When GaAs with 35% AlAs, doped with 10^17.55 cm⁻³ Mg, grown at 900 °C with anion share 0.42 is calculated with VASP (PBEsol with hybrid band edges), the log10 p (cm^-3) is 17.49, the acceptor level above the valence band maximum is 0.0334 eV, the common logarithm of the compensating charge per cubic centimetre is 14.01 and the solute supersaturation Δμ is -0.503 eV.

When NbPtSi (space group Pnma) is calculated with r2SCAN, the atomic volume is 15.2 Å^3/atom. In experiments on it, the volume is 15.00 Å³/atom (diffraction).

We ran PBEsol on TiMoRu$_2$P$_2$ (space group P2$_1$/m) and found that its calculated band-gap energy is 0.00 eV.

When Na$_3$PO$_4$ (space group R3c) (element: Na, temperature: 600, vacancies: 2) is calculated with PET-MAD corrected by r2SCAN, by classical dynamics (remark: perhaps an upper limit), the log10 of the Na tracer diffusion coefficient (or its upper bound) at 600 K with 2% Na vacancies, from MD with a DFT-corrected potential is -6.27 cm²/s.

We ran r2SCAN+rVV10 on BeSO4 (space group I-4) and found that its mass per unit volume is 2.58 g/cm3, its energy above the lowest-energy combination of other phases is -174 meV/atom and its atomization energy per atom is 5.08 eV atom⁻¹. In experiments on it, the density is 2.443 g/cm³ (tetragonal).

When LiBiO$_3$ (space group C2/m) is calculated with r2SCAN+rVV10, the atomic volume is 12.6 Å^3/atom.

We ran PBE bands corrected to HSE06 with PBE electron-phonon scattering, in energy-diffusion and device equations on a 20-micron zincblende AlN film with a doping level of 2 x 10^15 cm^-3 and found that its V_(BR) is 6400 V.

When VAs (space group Cmcm) is calculated with r2SCAN, the calculated band-gap energy is 0.00 eV. Experiment gives VAs (Pnma) a band gap of 0 eV (metallic, no gap).

When Cr³⁺-doped Cs$_2$KGaF$_6$ is calculated with our DFT code and PySCF (periodic CASCI), the ²E excitation energy is 1.960 eV, the E$_{Stokes}$(⁴T_2) is 0.469 eV and the luminescence photon energy ħω_em is 1.371 eV.

When Na$_2$NiO$_2$ (space group Immm) is calculated with HSE06, the calculated band-gap energy is 3.26 eV.

We ran r2SCAN on Tl$_2$Sr$_3$Pb$_2$F$_{12}$ (space group C2/m) and found that its mass per unit volume is 6.18 g/cm3, its energy above the lowest-energy combination of other phases is 23 meV/atom and its atomization energy per atom is 4.54 eV atom⁻¹.

We ran r2SCAN+rVV10 on BaPbSi$_2$O$_6$ (space group P2$_1$) and found that its calculated band-gap energy is 3.94 eV.